{"formula": "orthorhombic SrHgPI", "sg": "Pmm2, #25", "xc": "DFT (PBE)", "bulk modulus B [GPa]": 21}
{"formula": "fcc platinum", "experiment": "bulk modulus 278.3 GPa (298 K, isothermal)", "xc": "revTPSS", "bulk modulus B [GPa]": 291}
{"formula": "tetragonal tin silicide (SnSi₂)", "sg": "I4̄m2, #119", "xc": "MACE-MPA-0 (machine-learned potential)", "bulk modulus B [GPa]": 71}
{"formula": "orthorhombic tantalum niobium nitride (TaNb₃N₄)", "sg": "Cmmm, #65", "xc": "PET-OMat-S (machine-learned potential)", "bulk modulus B [GPa]": 277}
{"formula": "TlInI2", "sg": "P4/mmm", "xc": "MACE-MPA-0 (machine-learned potential)", "bulk modulus B [GPa]": 17}
{"formula": "monoclinic Cd₅Zn₅S₂Se₈", "sg": "Cm, #8", "xc": "Stillinger-Weber (force field)", "bulk modulus B [GPa]": 63}
{"formula": "trigonal Ga₃As₂P", "sg": "P3m1, #156", "case": "cell parameters taken from In₃As₂P", "xc": "DFT (PBEsol)", "bulk modulus B [GPa]": 20}
{"formula": "rock-salt InN", "sg": "Fm-3m", "experiment": "bulk modulus 170 GPa", "xc": "CHGNet 0.3.0 (machine-learned potential)", "bulk modulus B [GPa]": 99}
{"formula": "t-tellurium", "experiment": "bulk modulus 24 GPa", "xc": "MS2", "bulk modulus B [GPa]": 24}
{"formula": "cubic lead hafnate", "experiment": "PbHfO3 (orthorhombic perovskite, Pbam): bulk modulus 142 GPa", "xc": "DFT (PBE)", "bulk modulus B [GPa]": 164}
{"formula": "cubic TiCo₂Hg intermetallic", "sg": "Fm3̄m, #225", "xc": "PET-OMat-S (machine-learned potential)", "bulk modulus B [GPa]": 155}
{"formula": "monoclinic HfSiC₂", "sg": "Pm, #6", "xc": "PET-OMat-S (machine-learned potential)", "bulk modulus B [GPa]": 182}
{"formula": "cubic aluminum nitride (AlN)", "sg": "Fm3̄m, #225", "experiment": "bulk modulus 221 GPa (rock-salt, high-pressure phase, zero-pressure value, energy-dispersive XRD)", "xc": "MACE-MPA-0 (machine-learned potential)", "bulk modulus B [GPa]": 249}
{"formula": "rhombohedral TlInSSe", "sg": "R3m, #160", "xc": "DFT (PBEsol)", "bulk modulus B [GPa]": 50}
{"formula": "cubic calcium titanium manganese oxide (Ca₂TiMnO₆)", "sg": "Fm3̄m, #225", "xc": "SevenNet-0 (machine-learned potential)", "remark": "not the ground state", "bulk modulus B [GPa]": 148}
{"formula": "hexagonal tungsten zirconium telluride (WZr₃Te₈)", "sg": "P6̄m2, #187", "xc": "rVV10", "remark": "doubtful: differences from other cells or methods may come from unequal k-meshes, smearings or other settings", "bulk modulus B [GPa]": 34}
{"formula": "orthorhombic Ag₂CdGeSe₄", "sg": "Aem2, #39", "xc": "PET-OMat-S (machine-learned potential)", "bulk modulus B [GPa]": 45}
{"formula": "body-centered cubic tungsten", "experiment": "bulk modulus 310 GPa (bcc)", "xc": "DFT (PBEsol)", "bulk modulus B [GPa]": 326}
{"formula": "monoclinic vanadium manganese oxide (VMn₃O₈)", "sg": "C2/m, #12", "xc": "PET-OMat-S (machine-learned potential)", "bulk modulus B [GPa]": 182}
{"formula": "monoclinic bismuth manganese vanadium oxide (BiMn₂VO₇)", "sg": "Cm, #8", "xc": "MACE-MPA-0 (machine-learned potential)", "bulk modulus B [GPa]": 93}
{"formula": "rhombohedral Sb2Se3", "sg": "R-3m", "experiment": "Sb2Se3 (Pnma): bulk modulus 30 GPa (powder, pressure-volume equation of state)", "xc": "PBE+D3(BJ)", "bulk modulus B [GPa]": 40}
{"formula": "trigonal MgHg₃S₂Te₂", "sg": "P3m1, #156", "xc": "PET-OMAD-S (machine-learned potential)", "bulk modulus B [GPa]": 47}
{"formula": "tetragonal Cu₂CdSiSe₄", "sg": "I4̄, #82", "xc": "PET-MAD-S 1.6 (machine-learned potential)", "bulk modulus B [GPa]": 63}
{"formula": "orthorhombic Ca₃SiSe", "sg": "Imma, #74", "xc": "PET-OMAD-S+D3(BJ) (machine-learned potential)", "bulk modulus B [GPa]": 40}
{"formula": "tetragonal PrAlO₂S", "sg": "P4/mmm, #123", "xc": "PET-OMat-S (machine-learned potential)", "bulk modulus B [GPa]": 140}
{"formula": "β-silver telluride", "sg": "P2₁/c, #14", "experiment": "bulk modulus 66.48 GPa (monoclinic beta-Ag2Te, powder, 300 K, high-pressure XRD)", "xc": "DFT (PBEsol)", "bulk modulus B [GPa]": 71}
{"formula": "monoclinic HfTiSi₃Ge", "sg": "Cm, #8", "xc": "PET-OMat-S (machine-learned potential)", "bulk modulus B [GPa]": 122}
{"formula": "In2GaAl3Sb3As3", "sg": "Cm", "xc": "SevenNet-l3i5 (machine-learned potential)", "bulk modulus B [GPa]": 51}
{"formula": "zincblende SiGe", "xc": "DFT (PBEsol)", "bulk modulus B [GPa]": 81}
{"formula": "tetragonal BaSrPCl", "sg": "P4/mmm, #123", "xc": "DFT (PBEsol)", "bulk modulus B [GPa]": 40}
{"formula": "tetragonal magnesium mercury zinc oxide (Mg₂HgZnO₄)", "sg": "P4/mmm, #123", "xc": "MACE-MPA-0 (machine-learned potential)", "bulk modulus B [GPa]": 136}
{"formula": "rock-salt InP", "sg": "Fm-3m", "experiment": "bulk modulus 130 GPa (6-coordinate, high-pressure phase)", "xc": "DFT (PBE)", "bulk modulus B [GPa]": 74}